Computed values

RbB4N4 in P-6m2 by r2SCAN => minimum plasma frequency over polarization directions 1.07 eV, plasma frequency anisotropy ωp,mid/ωp,max along the principal axes 1, fraction of incident solar radiation absorbed by a flat surface 61 %, visible light transmittance of a film 200 nm thick 17 %, plasmonic quality factor −ε1/ε2 at 555 nm 0.00, reflectance R at λ = 555 nm 15 %
monoclinic WSiO4 in No. 9 by r2SCAN+U => mass density 7.20 g/cm^3, energy above the convex hull of competing phases 179 meV per atom
trigonal Ba6Sr4Mg2Ga2OsTa2W3O30 in No. 156 by r2SCAN+U => volume 13.2 Å³/atom
hexagonal FeAlBP3O12 in No. 174 by r2SCAN+U => bulk elastic modulus 82 GPa
rhombohedral MgInSbTe in No. 160 by G0W0@r2SCAN => p-type Fermi surface complexity factor Nv*K* from G0W0 2.2, minimum directional hole effective mass (G₀W₀) 0.16 m_e, mh* (G0W0, heaviest direction) 3.48 m_e, assured p-type complexity factor calculated with G0W0 2.2, assured G0W0 hole DOS effective mass 0.39 m_e
cubic NaSbTe2 in No. 227 by DD-RSH-CAM with spin-orbit coupling => calculated smallest vertical gap relative to the band gap Eg, both from DD-RSH-CAM 0.15 eV
orthorhombic dibarium germanate (Ba2GeO4) in No. 62 by r2SCANh => enthalpy of formation -2.73 eV atom⁻¹
Ra4Ba4PtHf7O24 in P-43m, (100) surface by r2SCAN+rVV10 (remark: may be polar) => surface formation energy 1.49 J/m2
rhombohedral Mg2Cu3Zn in No. 166 by r2SCAN => total magnetic moment per atom 0.00 μB/atom
rhombohedral Ga7N6 in No. 160, (0001) surface by r2SCAN => surface formation energy 1.14 J/m2
Cu4Zn3Si in R-3m by r2SCAN => total magnetic moment per atom 0.00 μB/atom
tetragonal copper indium ditelluride (CuInTe2) in No. 122 by Boltzmann equation in r2SCAN+rVV10 => fraction of the phonon thermal conductivity carried by interband tunneling at 300 K (r2SCAN BTE) 2.00 %, r2SCAN Boltzmann-transport lattice thermal conductivity anisotropy (highest/lowest direction) at 300 K 1.02, lattice contribution to the thermal conductivity along the least conducting axis at 300 K, calculated by solving the BTE with the r²SCAN functional 8.02 W m-1 K-1, mean fractional phonon linewidth at T = 300 K from r²SCAN Boltzmann transport calculations 1.40 %, isotropically averaged lattice contribution to the thermal conductivity at 300 K (vdW-corrected r2SCAN) 8.13 W m-1 K-1 [measured: thermal conductivity 5.64 W/(m K) (polycrystal, 295 K, less the electrons' part, laser flash)]
K6Mg3As4S14 in I213, temperature: 300 by r2SCAN => κL along the highest-κ direction at 300 K (r2SCAN, BTE) 0.47 W m-1 K-1, r2SCAN-BTE orientationally averaged lattice thermal conductivity at 300 K in the isotopically pure limit 0.47 W m-1 K-1, r2SCAN BTE 4ph share of heat-carrying phonon scattering at T = 300 K 14.1 %, phonon mean free path at 50% cumulative lattice thermal conductivity at 300 K (BTE, r2SCAN) 19.6 nm, phononic thermal conductivity κph parallel to the crystallographic a axis at 300 K from the BTE at the r2SCAN level 0.47 W m-1 K-1, lattice thermal conductivity along the b axis at 300 K (BTE, r2SCAN) 0.47 W m-1 K-1
tetragonal Cu2HgO2 in No. 92, temperature: 300 by Boltzmann equation in PET-MAD, on a structure that the potential relaxed and DFT didn't => average κL at 300 K (MLIP, BTE) 1.72 W m-1 K-1, lattice contribution to the thermal conductivity at 300 K, maximum over all directions (Boltzmann transport, machine-learnt potential) 2.36 W m-1 K-1, smallest eigenvalue of κ_lat (ML potential, phonon BTE, T = 300 K) 1.40 W m-1 K-1, MLIP-based Boltzmann-transport lattice thermal conductivity anisotropy (highest/lowest direction) at 300 K 1.68, average isotopically pure lattice thermal conductivity at 300 K (BTE, machine-learning potential) 1.73 W m-1 K-1, avg. phonon linewidth/frequency (300 K, BTE, ML potential) 3.07 %
trigonal Zr3TiN4 in No. 164, (10-11) surface by r2SCAN => surface formation energy 2.13 J/m2
monoclinic gadolinium sesquioxide (Gd2O3) in No. 12 by r2SCAN (remark: without LO-TO splitting) => maximum zone-center phonon frequency (no LO-TO splitting) 601 cm^-1 [measured: Gd2O3 (Ia-3): highest zone-centre phonon 569 cm⁻¹ (powder, Raman)]
monoclinic Co3Mn10N13 in No. 12, (20-1) surface by r2SCAN => surface formation energy 1.16 J/m2
rhombohedral Ba4Zr2SnTeO12 in No. 146 by r2SCAN => enthalpy of formation -2.88 eV atom⁻¹
Rb3ReO5 in P3121 by r2SCAN0 => calculated min. direct gap 5.44 eV, mass density 5.04 g/cm^3, energy above the convex hull of competing phases -67 meV per atom
WC-type tantalum monoarsenide by r2SCAN => volume 17.4 Å³/atom
tetragonal LuHfZnGa3Al10 in No. 99 by PBEsol => G 47 GPa, E 121 GPa
tetragonal RbBa4Zr4N8F in No. 129 by r2SCAN => enthalpy of formation -1.67 eV atom⁻¹
orthorhombic Be4Si3S10 in No. 21 by r2SCAN+rVV10 => mass density 2.46 g/cm^3, energy above the convex hull of competing phases 37 meV per atom, atomization energy per atom 4.52 eV atom⁻¹
TcBr3 in Pmmn, (011) surface by r2SCAN+rVV10 => IP 5.39 eV